Relaxed structures from a DFT study of Rh on Si's site in HfSiO4 (I41/amd)

They can include metastable forms and reference structures, such as a clean host or a free molecule. Learned potentials proposed many of the starting structures, and made any amorphous part.

A periodic cell (Hf16O64RhSi15, charge -1), relaxed in r2SCAN with forces of up to 0.12 eV/Å left:
96
Lattice="6.5812 -6.5812 5.9708 6.5812 6.5812 5.9708 -6.5812 -6.5812 5.9708" pbc="T T T"
O 1.206 -1.596 2.646
O -1.22 -1.577 2.658
Si -0.001 -1.627 3.734
Hf 3.219 1.64 3.746
O 3.286 -2.855 4.144
O 3.292 -0.429 4.153
O -0.005 -2.884 4.777
O 0.035 -0.494 4.895
Hf 0 -4.943 5.22
Si 3.294 -1.647 5.223
O -4.45 -4.971 5.547
O 4.505 -4.922 5.627
O 4.506 1.648 5.639
O -2.06 -4.939 5.662
O 2.077 -4.932 5.661
O 2.08 1.644 5.712
O 2.091 -1.677 6.317
O 4.514 -1.642 6.29
Hf 6.593 -1.62 6.634
Si -3.315 -4.942 6.707
Si 3.31 -4.947 6.728
Hf 0.003 -1.667 6.711
Si 3.314 1.643 6.741
Hf 6.58 5 6.694
O 6.819 -3.622 6.758
O 6.655 -6.118 6.885
O -0.004 -6.15 7.108
O -0.004 -3.729 7.113
O 6.574 0.454 7.131
O 6.569 2.893 7.15
O 3.299 -6.164 7.8
O -3.347 -6.149 7.794
O -3.361 -3.724 7.784
O 3.364 -3.742 7.822
O 3.33 0.415 7.805
O 3.328 2.863 7.812
Hf -3.31 -8.215 8.206
Hf 3.29 -8.221 8.205
Si -0.028 -4.941 8.2
Rh 6.377 -4.746 8.207
Hf 3.3 -1.661 8.205
Si 6.58 1.666 8.212
O 1.212 -8.166 8.573
O -1.237 -8.143 8.568
O -1.225 -1.69 8.599
O 1.223 -1.693 8.606
O 5.381 -1.718 8.59
O 7.801 -1.662 8.611
O -1.253 -4.931 9.264
O 1.186 -4.932 9.279
O 5.368 1.639 9.298
O 7.789 1.641 9.304
O 7.758 -5.016 9.524
Si -0.016 -8.159 9.633
O 5.259 -5.194 9.658
Si -0.005 -1.676 9.671
Si 6.585 -1.672 9.685
Hf 3.306 1.637 9.699
Hf 9.864 1.647 9.728
Hf 3.258 -4.954 9.778
O 3.298 -9.445 10.111
O 3.235 -7.024 10.12
O 3.281 -2.873 10.119
O 9.87 -2.867 10.11
O 3.313 -0.451 10.097
O 9.875 -0.434 10.122
O -0.041 -9.405 10.625
O -0.006 -6.972 10.748
O -0.005 -0.441 10.699
O -0.01 -2.868 10.773
O 6.556 -2.869 10.783
O 6.573 -0.44 10.754
Hf 0.035 -11.498 11.118
Si 3.29 -8.233 11.191
Hf -0.033 -4.911 11.192
Si 3.285 -1.655 11.188
Si 9.874 -1.655 11.191
Hf 6.557 -4.979 11.262
O 2.029 -4.935 11.633
O 4.462 -4.894 11.758
O 2.083 -8.183 12.264
O 4.503 -8.239 12.27
O 2.068 -1.655 12.259
O 8.654 -1.658 12.259
O 4.493 -1.647 12.268
O 11.086 -1.65 12.271
Si 3.216 -4.925 12.749
Hf 6.574 -1.644 12.655
O 6.573 -6.172 13.135
O 6.576 -3.699 13.125
O 3.225 -6.155 13.807
O 3.197 -3.706 13.816
Hf 3.278 -8.233 14.178
Si 6.569 -4.93 14.177
O 5.337 -4.934 15.227
O 7.812 -4.937 15.218

A periodic cell (Hf16O64RhSi15, charge -1, atomic moments summing to 1.8 μB), relaxed in r2SCAN:
96
Lattice="6.5812 -6.5812 5.9708 6.5812 6.5812 5.9708 -6.5812 -6.5812 5.9708" pbc="T T T"
O 1.185 -1.581 2.617
O -1.241 -1.623 2.673
Si -0.006 -1.625 3.725
Hf 3.276 1.667 3.78
O 3.258 -2.834 4.123
O 3.276 -0.412 4.16
O 0.003 -2.868 4.783
O 0.082 -0.458 4.854
Hf -0.006 -4.936 5.221
Si 3.291 -1.639 5.22
O -4.485 -5.025 5.586
O 4.473 -4.846 5.59
O -2.076 -4.946 5.658
O 2.062 -4.926 5.657
O 4.52 1.651 5.654
O 2.088 1.622 5.751
O 2.095 -1.671 6.317
O 4.517 -1.654 6.282
Si -3.318 -4.937 6.716
Si 3.304 -4.935 6.716
Hf 0.011 -1.657 6.696
Hf 6.595 -1.651 6.662
Hf 6.553 4.944 6.662
O 6.311 -6.22 6.826
O 6.847 -3.649 6.825
Si 3.328 1.636 6.762
O -0.008 -6.147 7.112
O -0.004 -3.725 7.112
O 6.581 0.43 7.136
O 6.569 2.862 7.138
O 3.305 -6.17 7.769
O -3.363 -6.128 7.824
O -3.321 -3.702 7.768
O 3.346 -3.744 7.824
O 3.351 0.407 7.82
O 3.324 2.854 7.833
Hf -3.321 -8.202 8.206
Hf 3.283 -8.227 8.204
Si -0.007 -4.936 8.199
Rh 6.567 -4.929 8.206
Hf 3.308 -1.669 8.205
Si 6.574 1.646 8.213
O -1.245 -8.158 8.59
O 1.202 -8.187 8.579
O -1.216 -1.686 8.578
O 1.231 -1.712 8.591
O 5.383 -1.709 8.587
O 7.808 -1.666 8.642
O -1.224 -4.93 9.273
O 1.208 -4.942 9.275
O 5.364 1.643 9.301
O 7.785 1.647 9.3
Si -0.017 -8.181 9.65
O 5.287 -5.208 9.587
O 7.858 -4.673 9.585
Si 0.003 -1.69 9.65
Hf 3.289 -4.956 9.748
Si 6.574 -1.666 9.695
Hf 3.295 1.628 9.715
Hf 9.855 1.662 9.718
O 3.268 -9.457 10.135
O 3.227 -7.029 10.104
O 3.292 -2.878 10.13
O 9.92 -2.843 10.104
O 3.31 -0.457 10.094
O 9.882 -0.414 10.135
O -0.032 -9.421 10.661
O 0.017 -0.45 10.661
O -0.002 -6.99 10.758
O -0.012 -2.882 10.758
O 6.485 -2.835 10.822
O 6.564 -0.424 10.754
Hf -0.007 -11.517 11.128
Si 3.284 -8.226 11.191
Hf -0.009 -4.935 11.191
Si 3.277 -1.652 11.191
Si 9.865 -1.645 11.191
Hf 6.575 -4.937 11.255
O 2.047 -4.941 11.624
O 4.478 -4.911 11.721
O 4.515 -8.21 12.248
O 8.634 -1.662 12.247
O 2.086 -8.169 12.279
O 11.063 -1.701 12.278
O 2.051 -1.638 12.252
O 4.472 -1.62 12.289
Si 3.239 -4.926 12.733
Hf 6.558 -1.634 12.665
O 6.578 -6.169 13.125
O 6.569 -3.703 13.124
O 3.244 -6.145 13.804
O 3.215 -3.699 13.793
Hf 3.285 -8.226 14.178
Si 6.574 -4.935 14.176
O 5.341 -4.931 15.228
O 7.807 -4.94 15.228

A periodic cell (Hf16O64RhSi15, charge +1), relaxed in r2SCAN with forces of up to 0.23 eV/Å left:
96
Lattice="6.5812 -6.5812 5.9708 6.5812 6.5812 5.9708 -6.5812 -6.5812 5.9708" pbc="T T T"
O -1.207 -1.61 2.644
O 1.208 -1.607 2.644
Si 0 -1.632 3.737
Hf 3.378 1.644 3.754
O 3.288 -2.857 4.143
O 3.306 -0.422 4.151
O 0.001 -2.861 4.801
O -0.001 -0.427 4.832
Hf 0 -4.936 5.222
Si 3.294 -1.643 5.225
O -4.513 -4.937 5.624
O -2.076 -4.935 5.649
O 2.077 -4.937 5.648
O 4.512 -4.935 5.621
O 4.528 1.646 5.649
O 2.09 1.645 5.68
O 2.08 -1.649 6.307
O 4.515 -1.633 6.3
Si -3.304 -4.937 6.715
Si 3.304 -4.937 6.713
Hf 0 -1.658 6.708
Hf 6.583 -1.555 6.695
Si 3.315 1.645 6.74
Hf 6.583 4.852 6.696
O 6.577 -6.21 6.926
O 6.581 -3.654 6.924
O 0.001 -6.152 7.117
O 0.001 -3.722 7.117
O 6.581 0.447 7.139
O 6.582 2.849 7.142
O -3.321 -6.145 7.806
O 3.324 -6.144 7.806
O -3.329 -3.73 7.808
O 3.328 -3.731 7.808
O 3.317 0.426 7.81
O 3.317 2.863 7.811
Hf -3.293 -8.226 8.209
Hf 3.293 -8.226 8.212
Si 0.001 -4.936 8.187
Rh 6.584 -4.929 8.21
Hf 3.292 -1.648 8.212
Si 6.582 1.647 8.233
O -1.219 -8.201 8.609
O 1.219 -8.2 8.609
O -1.22 -1.672 8.61
O 1.22 -1.672 8.609
O 5.374 -1.679 8.613
O 7.789 -1.679 8.613
O -1.199 -4.936 9.281
O 1.201 -4.936 9.28
O 5.366 1.644 9.302
O 7.797 1.644 9.303
O 7.861 -4.952 9.496
O 5.304 -4.947 9.494
Si 0 -8.203 9.68
Hf 3.205 -4.937 9.728
Si 0 -1.668 9.68
Si 6.581 -1.659 9.706
Hf 3.303 1.645 9.713
Hf 9.859 1.645 9.709
O 3.293 -9.439 10.114
O 3.277 -7.003 10.121
O 3.279 -2.869 10.12
O 9.884 -2.869 10.12
O 3.293 -0.434 10.115
O 9.87 -0.435 10.115
O -0.001 -9.427 10.74
O 0 -0.445 10.741
O -0.001 -6.99 10.769
O 0 -2.881 10.77
O 6.583 -2.871 10.793
O 6.582 -0.433 10.773
Hf 0.001 -11.517 11.081
Si 3.288 -8.224 11.195
Hf 0.003 -4.934 11.198
Si 3.288 -1.649 11.195
Si 9.875 -1.649 11.196
Hf 6.581 -4.939 11.311
O 2.055 -4.936 11.621
O 4.492 -4.936 11.651
O 2.066 -8.214 12.269
O 4.502 -8.231 12.277
O 2.068 -1.658 12.27
O 11.095 -1.659 12.271
O 4.503 -1.645 12.276
O 8.661 -1.644 12.277
Si 3.268 -4.937 12.711
Hf 6.581 -1.635 12.678
O 6.582 -6.159 13.12
O 6.582 -3.713 13.119
O 3.265 -6.157 13.781
O 3.265 -3.717 13.781
Hf 3.288 -8.228 14.179
Si 6.582 -4.936 14.181
O 5.359 -4.936 15.243
O 7.805 -4.936 15.243

A periodic cell (Hf16O64RhSi15, charge +1, atomic moments summing to 1.8 μB), relaxed in r2SCAN with forces of up to 0.24 eV/Å left:
96
Lattice="6.5812 -6.5812 5.9708 6.5812 6.5812 5.9708 -6.5812 -6.5812 5.9708" pbc="T T T"
O -1.206 -1.597 2.639
O 1.206 -1.595 2.639
Si 0 -1.626 3.734
Hf 3.37 1.644 3.763
O 3.288 -2.855 4.143
O 3.3 -0.42 4.153
O 0.001 -2.859 4.795
O 0 -0.428 4.838
Hf 0 -4.936 5.224
Si 3.294 -1.643 5.225
O -4.511 -4.937 5.615
O 4.51 -4.937 5.613
O 4.531 1.646 5.65
O -2.078 -4.936 5.654
O 2.078 -4.937 5.653
O 2.095 1.646 5.702
O 2.082 -1.649 6.307
O 4.517 -1.638 6.297
Si -3.31 -4.937 6.716
Si 3.31 -4.937 6.715
Hf 0 -1.661 6.706
Hf 6.583 -1.564 6.684
Si 3.324 1.645 6.747
Hf 6.583 4.857 6.686
O 6.579 -6.183 6.887
O 6.58 -3.683 6.884
O 0.001 -6.15 7.114
O 0.001 -3.723 7.114
O 6.581 0.443 7.142
O 6.582 2.851 7.144
O -3.337 -6.144 7.81
O 3.338 -6.143 7.81
O -3.341 -3.731 7.812
O 3.341 -3.732 7.811
O 3.331 0.424 7.815
O 3.332 2.865 7.816
Hf -3.293 -8.226 8.21
Hf 3.293 -8.226 8.212
Si 0.001 -4.937 8.187
Rh 6.584 -4.931 8.21
Hf 3.292 -1.648 8.21
Si 6.582 1.646 8.233
O -1.221 -8.186 8.604
O 1.221 -8.186 8.604
O -1.221 -1.686 8.605
O 1.221 -1.686 8.605
O 5.375 -1.694 8.609
O 7.788 -1.694 8.609
O -1.203 -4.936 9.278
O 1.204 -4.936 9.277
O 5.368 1.644 9.306
O 7.795 1.644 9.307
O 5.333 -4.944 9.533
O 7.832 -4.946 9.535
Si 0 -8.193 9.672
Hf 3.211 -4.937 9.737
Si 0 -1.678 9.674
Si 6.581 -1.666 9.704
Hf 3.306 1.645 9.716
Hf 9.856 1.645 9.711
O 3.294 -9.436 10.114
O 3.283 -7.001 10.124
O 3.284 -2.872 10.123
O 9.88 -2.872 10.122
O 3.294 -0.437 10.113
O 9.869 -0.437 10.113
O 0 -9.423 10.717
O 0 -0.449 10.72
O 0 -6.986 10.769
O 0 -2.885 10.77
O 6.582 -2.868 10.803
O 6.582 -0.434 10.767
Hf 0.001 -11.517 11.063
Si 3.288 -8.224 11.196
Hf 0.003 -4.936 11.197
Si 3.288 -1.649 11.195
Si 9.875 -1.649 11.196
Hf 6.581 -4.939 11.328
O 2.051 -4.936 11.622
O 4.488 -4.935 11.673
O 2.064 -8.219 12.267
O 4.5 -8.231 12.277
O 2.065 -1.653 12.268
O 11.098 -1.654 12.268
O 4.5 -1.644 12.277
O 8.664 -1.643 12.278
Si 3.258 -4.936 12.718
Hf 6.581 -1.631 12.677
O 6.582 -6.164 13.128
O 6.582 -3.708 13.127
O 3.251 -6.158 13.786
O 3.251 -3.715 13.786
Hf 3.289 -8.228 14.178
Si 6.582 -4.936 14.181
O 5.353 -4.936 15.235
O 7.81 -4.936 15.234

A periodic cell (Hf16O64RhSi15, charge +3), relaxed in r2SCAN with forces of up to 0.24 eV/Å left:
96
Lattice="6.5812 -6.5812 5.9708 6.5812 6.5812 5.9708 -6.5812 -6.5812 5.9708" pbc="T T T"
O -1.206 -1.574 2.658
O 1.21 -1.576 2.661
O 1.391 1.256 3.343
Si 0.001 -1.648 3.752
Hf 3.436 1.652 3.757
O 3.274 -2.855 4.148
O 3.305 -0.414 4.162
O -0.001 -2.889 4.794
O 0.001 -0.46 4.876
Hf 0 -4.95 5.208
Si 3.282 -1.643 5.232
O -2.067 -4.93 5.641
O 2.067 -4.926 5.638
O 4.515 -4.948 5.648
O -4.52 -4.929 5.654
O 2.071 1.658 5.657
O 4.519 1.667 5.654
O 2.07 -1.652 6.317
O 4.51 -1.628 6.294
Si -3.283 -4.942 6.721
Si 3.282 -4.943 6.719
Hf 6.583 -1.482 6.691
Si 3.296 1.655 6.734
Hf 6.583 4.932 6.718
Hf 0 -1.669 6.758
O 6.537 -3.633 7.009
O 0.002 -6.123 7.13
O 6.599 -6.048 7.057
O -0.001 -3.712 7.109
O 6.584 0.512 7.11
O 6.582 2.914 7.177
O -3.212 -6.166 7.787
O 3.2 -6.164 7.789
O -3.345 -3.739 7.823
O 3.349 -3.74 7.821
O 3.28 0.438 7.806
O 3.324 2.872 7.809
Hf -3.286 -8.226 8.219
Hf 3.286 -8.224 8.221
Si 0.003 -4.9 8.196
Hf 3.284 -1.633 8.21
Si 6.582 1.679 8.234
Rh 6.589 -4.756 8.409
O -1.218 -1.654 8.641
O 1.218 -1.655 8.64
O 5.359 -1.577 8.56
O 7.799 -1.601 8.558
O -1.213 -8.187 8.654
O 1.214 -8.189 8.654
O 5.196 -5.345 9.287
O -1.184 -4.894 9.298
O 1.189 -4.889 9.297
O 5.374 1.611 9.313
O 7.789 1.61 9.315
Si 6.577 -1.759 9.61
Si 0.001 -8.176 9.735
Hf 3.148 -4.927 9.728
Si 0 -1.622 9.716
Hf 3.3 1.646 9.716
Hf 9.861 1.643 9.711
O 3.313 -9.435 10.118
O 3.278 -6.994 10.132
O 6.569 -3.336 10.125
O 3.316 -2.864 10.12
O 9.853 -2.867 10.122
O 3.299 -0.425 10.132
O 9.855 -0.43 10.127
O 0.003 -9.389 10.803
O 0.001 -6.939 10.782
O -0.002 -2.827 10.814
O 6.584 -0.71 10.843
O -0.001 -0.396 10.787
Hf -0.002 -11.478 11.117
Si 3.3 -8.223 11.203
Hf 0.007 -4.874 11.224
Si 3.313 -1.647 11.207
Si 9.85 -1.648 11.207
Hf 6.584 -5.058 11.363
O 2.068 -4.913 11.624
O 4.515 -4.927 11.621
O 2.073 -8.211 12.265
O 4.513 -8.232 12.288
O 4.539 -1.706 12.283
O 8.625 -1.71 12.284
O 2.087 -1.621 12.287
O 11.077 -1.617 12.287
Si 3.291 -4.927 12.702
Hf 6.582 -1.566 12.807
O 6.582 -3.69 13.041
O 6.582 -6.142 13.17
O 3.303 -6.144 13.775
O 3.264 -3.709 13.777
Hf 3.295 -8.214 14.179
Si 6.582 -4.873 14.188
O 5.359 -4.857 15.249
O 7.804 -4.857 15.25

A periodic cell (Hf16O64RhSi15, charge -3), relaxed in r2SCAN with forces of up to 0.18 eV/Å left:
96
Lattice="6.5812 -6.5812 5.9708 6.5812 6.5812 5.9708 -6.5812 -6.5812 5.9708" pbc="T T T"
O -1.24 -1.64 2.669
O 1.199 -1.604 2.654
Si -0.014 -1.65 3.729
Hf 3.16 1.641 3.764
O 3.27 -2.853 4.146
O 3.298 -0.438 4.158
O 0.012 -2.887 4.79
O -0.024 -0.488 4.852
Hf 0.024 -4.952 5.215
Si 3.281 -1.646 5.231
O -4.388 -5.202 5.531
O 2.08 -4.954 5.648
O 4.462 -4.959 5.556
O -2.031 -4.929 5.663
O 4.512 1.652 5.669
O 2.073 1.644 5.768
O 2.058 -1.636 6.301
O 4.472 -1.641 6.33
Hf 6.608 -1.751 6.639
Si -3.291 -4.965 6.711
Si 3.336 -4.934 6.736
Hf -0.004 -1.64 6.722
Hf 6.563 5.109 6.72
Si 3.321 1.647 6.763
O 6.506 -6.082 7.029
O 0.008 -6.155 7.104
O 0.01 -3.723 7.133
O 6.582 2.885 7.141
O 6.551 0.415 7.151
O -3.294 -6.161 7.807
O 3.279 -6.172 7.788
O -3.285 -3.714 7.753
O 3.14 -3.709 7.793
O 3.345 0.412 7.824
O 3.334 2.87 7.833
Rh 6.04 -4.209 7.935
Hf -3.319 -8.21 8.21
Hf 3.277 -8.218 8.214
Si -0.023 -4.947 8.211
Hf 3.273 -1.681 8.204
Si 6.583 1.653 8.196
O 1.192 -8.217 8.619
O -1.25 -8.137 8.559
O 5.403 -1.986 8.596
O -1.221 -1.658 8.617
O 1.218 -1.65 8.619
O 7.823 -1.622 8.63
O 1.181 -4.971 9.297
O -1.237 -4.944 9.276
O 7.794 1.637 9.294
O 5.376 1.656 9.297
O 5.2 -5.008 9.511
O 7.839 -4.996 9.49
Si -0.06 -8.183 9.658
Si -0.004 -1.663 9.696
Si 6.609 -1.716 9.687
Hf 3.307 1.612 9.712
Hf 9.885 1.636 9.72
Hf 3.266 -4.962 9.779
O 3.281 -7.047 10.092
O 3.217 -2.886 10.141
O 9.864 -2.861 10.12
O 3.402 -0.496 10.06
O 9.863 -0.443 10.121
O 3.249 -9.469 10.169
O -0.212 -9.421 10.657
O 6.52 -0.453 10.716
O 0.016 -0.436 10.738
O -0.018 -6.998 10.762
O -0.006 -2.874 10.763
O 6.62 -2.859 10.828
Hf 6.596 -4.975 11.093
Si 3.297 -8.22 11.202
Hf -0.038 -4.925 11.201
Si 3.28 -1.66 11.191
Si 9.865 -1.652 11.198
Hf 0.042 -11.494 11.277
O 2.037 -4.962 11.65
O 4.478 -4.963 11.715
O 4.521 -8.243 12.268
O 2.116 -8.039 12.275
O 4.492 -1.673 12.262
O 2.067 -1.601 12.266
O 8.647 -1.646 12.275
O 11.074 -1.645 12.277
O 0.816 -10.149 12.639
Si 3.25 -4.942 12.736
Hf 6.565 -1.672 12.671
O 6.595 -6.175 13.121
O 6.56 -3.693 13.137
O 3.265 -6.149 13.82
O 3.231 -3.7 13.783
Hf 3.282 -8.235 14.178
Si 6.58 -4.937 14.176
O 5.342 -4.96 15.217
O 7.823 -4.917 15.228

A periodic cell (Hf16O64RhSi15, charge -3, atomic moments summing to 1.8 μB), relaxed in r2SCAN with forces of up to 0.18 eV/Å left:
96
Lattice="6.5812 -6.5812 5.9708 6.5812 6.5812 5.9708 -6.5812 -6.5812 5.9708" pbc="T T T"
O -1.248 -1.644 2.673
O 1.202 -1.629 2.65
Si -0.013 -1.641 3.721
Hf 3.157 1.648 3.748
O 3.279 -2.857 4.146
O 3.281 -0.435 4.16
O 0.003 -2.876 4.789
O 0.014 -0.473 4.843
Hf 0.011 -4.939 5.225
Si 3.291 -1.65 5.23
O -4.381 -5.212 5.523
O 4.489 -4.933 5.625
O -2.033 -4.932 5.662
O 2.075 -4.937 5.654
O 2.063 1.644 5.721
O 4.5 1.645 5.663
O 2.071 -1.659 6.301
O 4.488 -1.658 6.323
Si -3.296 -4.962 6.706
Si 3.302 -4.955 6.733
Hf 6.611 -1.762 6.679
Hf 0.003 -1.644 6.709
Si 3.299 1.645 6.745
Hf 6.566 5.045 6.682
O 6.579 -6.188 6.96
O 0.003 -6.152 7.124
O 0.005 -3.725 7.128
O 6.586 0.423 7.129
O 6.571 2.868 7.141
O -3.316 -6.154 7.81
O 3.259 -6.185 7.785
O -3.278 -3.713 7.75
O 3.271 -3.732 7.804
O 3.303 0.416 7.809
O 3.313 2.863 7.822
Rh 6.175 -4.297 8.011
Hf -3.326 -8.211 8.208
Hf 3.273 -8.23 8.217
Si -0.031 -4.941 8.218
Hf 3.296 -1.669 8.203
Si 6.587 1.64 8.197
O 1.185 -8.233 8.621
O -1.257 -8.148 8.562
O -1.224 -1.678 8.597
O 1.22 -1.692 8.6
O 5.358 -1.624 8.635
O 7.816 -1.633 8.647
O -1.252 -4.94 9.276
O 1.183 -4.949 9.292
O 5.374 1.633 9.294
O 7.795 1.64 9.3
O 7.805 -4.891 9.438
O 5.2 -5.067 9.557
Si -0.067 -8.199 9.667
Si -0.004 -1.69 9.671
Si 6.584 -1.65 9.697
Hf 3.301 1.607 9.701
Hf 9.892 1.644 9.73
Hf 3.271 -4.965 9.787
O 3.266 -7.05 10.092
O 3.263 -2.883 10.13
O 9.869 -2.857 10.111
O 3.336 -0.482 10.068
O 9.87 -0.433 10.139
O 3.241 -9.474 10.171
O -0.227 -9.436 10.664
O 0.015 -0.453 10.687
O -0.02 -6.999 10.752
O -0.015 -2.89 10.755
O 6.542 -2.832 10.807
O 6.586 -0.426 10.777
Hf 6.561 -4.955 11.117
Si 3.289 -8.221 11.204
Hf -0.04 -4.945 11.205
Si 3.28 -1.659 11.185
Si 9.861 -1.657 11.198
Hf 0.075 -11.524 11.27
O 2.04 -4.95 11.648
O 4.476 -4.956 11.746
O 4.524 -8.234 12.256
O 2.119 -8.025 12.29
O 8.64 -1.666 12.272
O 11.066 -1.662 12.279
O 2.072 -1.648 12.262
O 4.489 -1.639 12.262
O 0.846 -10.148 12.611
Si 3.238 -4.94 12.749
Hf 6.562 -1.658 12.681
O 6.596 -6.177 13.123
O 6.557 -3.702 13.121
O 3.254 -6.145 13.835
O 3.226 -3.703 13.798
Hf 3.28 -8.232 14.176
Si 6.572 -4.937 14.178
O 5.334 -4.964 15.221
O 7.813 -4.912 15.231

A periodic cell (Hf16O64RhSi15, charge -2, atomic moments summing to 1 μB), relaxed in r2SCAN with forces of up to 0.15 eV/Å left:
96
Lattice="6.5812 -6.5812 5.9708 6.5812 6.5812 5.9708 -6.5812 -6.5812 5.9708" pbc="T T T"
O 1.204 -1.609 2.639
O -1.238 -1.611 2.688
Si 0.004 -1.638 3.731
Hf 3.162 1.65 3.748
O 3.285 -2.851 4.14
O 3.278 -0.429 4.157
O 0.003 -2.89 4.781
O 0.103 -0.505 4.887
Hf 0.004 -4.946 5.221
Si 3.299 -1.647 5.223
O -4.437 -5.05 5.553
O 4.503 -4.889 5.631
O -2.053 -4.947 5.66
O 2.08 -4.93 5.659
O 2.076 1.626 5.724
O 4.508 1.65 5.652
O 2.105 -1.693 6.325
O 4.52 -1.651 6.289
Hf 6.614 -1.635 6.614
Si 3.31 -4.957 6.731
Si -3.305 -4.947 6.71
O 6.985 -3.569 6.748
Hf 0.017 -1.661 6.709
Si 3.313 1.636 6.744
Hf 6.569 5.058 6.695
O 6.53 -6.147 6.941
O -0.002 -6.152 7.108
O 0.001 -3.73 7.116
O 6.576 0.452 7.133
O 6.569 2.893 7.146
O 3.268 -6.187 7.779
O -3.335 -6.146 7.802
O 3.371 -3.752 7.826
O -3.332 -3.705 7.753
O 3.335 0.405 7.806
O 3.316 2.853 7.821
Hf -3.318 -8.205 8.207
Hf 3.286 -8.23 8.206
Si -0.031 -4.943 8.207
Rh 6.161 -4.521 8.205
Hf 3.307 -1.669 8.204
Si 6.582 1.669 8.205
O 1.203 -8.185 8.565
O -1.245 -8.139 8.566
O -1.214 -1.678 8.591
O 1.233 -1.697 8.605
O 5.391 -1.734 8.585
O 7.825 -1.631 8.632
O -1.255 -4.929 9.266
O 1.187 -4.937 9.28
O 5.369 1.638 9.296
O 7.791 1.642 9.303
O 7.785 -4.892 9.47
Si -0.022 -8.165 9.629
O 5.207 -5.342 9.662
Si 0.002 -1.675 9.668
Si 6.596 -1.672 9.681
Hf 3.299 1.622 9.701
Hf 9.877 1.653 9.728
Hf 3.273 -4.976 9.796
O 3.279 -9.469 10.137
O 3.191 -7.053 10.103
O 3.289 -2.881 10.123
O 9.886 -2.854 10.101
O 3.332 -0.467 10.085
O 9.892 -0.422 10.138
O -0.06 -9.411 10.616
O 0.001 -6.976 10.742
O 0.012 -0.438 10.688
O -0.011 -2.87 10.76
O 6.527 -2.865 10.781
O 6.568 -0.441 10.753
Hf 0.044 -11.507 11.2
Si 3.294 -8.236 11.191
Hf 6.565 -4.987 11.182
Hf -0.041 -4.903 11.191
Si 3.286 -1.66 11.188
Si 9.875 -1.655 11.191
O 2.033 -4.944 11.641
O 4.469 -4.885 11.766
O 4.526 -8.221 12.247
O 8.642 -1.672 12.244
O 2.109 -8.132 12.279
O 11.074 -1.666 12.281
O 2.067 -1.638 12.255
O 4.489 -1.646 12.271
Hf 6.568 -1.657 12.656
Si 3.223 -4.921 12.754
O 6.581 -6.174 13.126
O 6.575 -3.701 13.122
O 3.241 -6.145 13.818
O 3.196 -3.698 13.815
Hf 3.287 -8.229 14.177
Si 6.572 -4.933 14.176
O 5.339 -4.937 15.23
O 7.813 -4.943 15.227

A periodic cell (Hf16O64RhSi15, atomic moments summing to 0.9 μB), relaxed in r2SCAN with forces of up to 0.45 eV/Å left:
96
Lattice="6.5812 -6.5812 5.9708 6.5812 6.5812 5.9708 -6.5812 -6.5812 5.9708" pbc="T T T"
O -1.211 -1.594 2.639
O 1.204 -1.597 2.642
Si -0.004 -1.625 3.732
Hf 3.318 1.643 3.77
O 3.281 -2.854 4.142
O 3.299 -0.425 4.153
O -0.004 -2.866 4.788
O -0.005 -0.446 4.851
Hf -0.006 -4.936 5.222
Si 3.289 -1.644 5.224
O -4.495 -4.935 5.597
O 4.487 -4.938 5.599
O -2.075 -4.937 5.66
O 2.068 -4.938 5.657
O 2.091 1.647 5.729
O 4.525 1.645 5.651
O 2.079 -1.653 6.307
O 4.509 -1.635 6.296
Si -3.316 -4.937 6.716
Si 3.306 -4.937 6.716
Hf -0.006 -1.658 6.7
Hf 6.579 -1.609 6.674
Hf 6.58 4.903 6.675
O 6.586 -6.193 6.842
O 6.579 -3.675 6.84
Si 3.327 1.644 6.755
O -0.004 -6.149 7.113
O -0.003 -3.725 7.114
O 6.575 0.434 7.141
O 6.576 2.857 7.143
O -3.344 -6.146 7.805
O 3.334 -6.144 7.808
O -3.347 -3.73 7.808
O 3.335 -3.73 7.808
O 3.335 0.422 7.821
O 3.337 2.867 7.822
Hf -3.304 -8.221 8.207
Hf 3.295 -8.22 8.213
Si -0.006 -4.937 8.194
Rh 6.57 -4.931 8.209
Hf 3.294 -1.653 8.211
Si 6.577 1.645 8.224
O -1.228 -8.177 8.595
O 1.219 -8.176 8.594
O -1.227 -1.697 8.597
O 1.218 -1.696 8.596
O 5.369 -1.696 8.61
O 7.784 -1.694 8.61
O -1.217 -4.937 9.276
O 1.205 -4.937 9.276
O 5.364 1.644 9.304
O 7.789 1.644 9.305
O 5.315 -4.94 9.578
O 7.833 -4.947 9.575
Si -0.004 -8.186 9.66
Hf 3.249 -4.938 9.748
Si -0.004 -1.687 9.662
Si 6.577 -1.666 9.701
Hf 3.299 1.645 9.719
Hf 9.855 1.645 9.713
O 3.294 -9.435 10.112
O 3.274 -7.004 10.124
O 3.274 -2.869 10.122
O 9.878 -2.867 10.122
O 3.293 -0.438 10.112
O 9.862 -0.439 10.112
O -0.004 -9.42 10.687
O -0.006 -0.452 10.689
O -0.006 -6.988 10.765
O -0.006 -2.885 10.766
O 6.579 -2.848 10.818
O 6.578 -0.428 10.761
Hf -0.001 -11.518 11.089
Si 3.284 -8.225 11.194
Hf -0.003 -4.936 11.195
Si 3.284 -1.649 11.193
Si 9.871 -1.649 11.195
Hf 6.575 -4.939 11.3
O 2.046 -4.936 11.625
O 4.479 -4.937 11.703
O 2.063 -8.216 12.264
O 4.494 -8.235 12.276
O 2.065 -1.659 12.265
O 11.089 -1.657 12.267
O 4.495 -1.641 12.275
O 8.661 -1.64 12.278
Si 3.244 -4.937 12.729
Hf 6.575 -1.635 12.672
O 6.578 -6.169 13.131
O 6.577 -3.705 13.13
O 3.235 -6.161 13.794
O 3.236 -3.713 13.794
Hf 3.278 -8.235 14.175
Si 6.576 -4.936 14.18
O 5.345 -4.937 15.231
O 7.81 -4.936 15.229
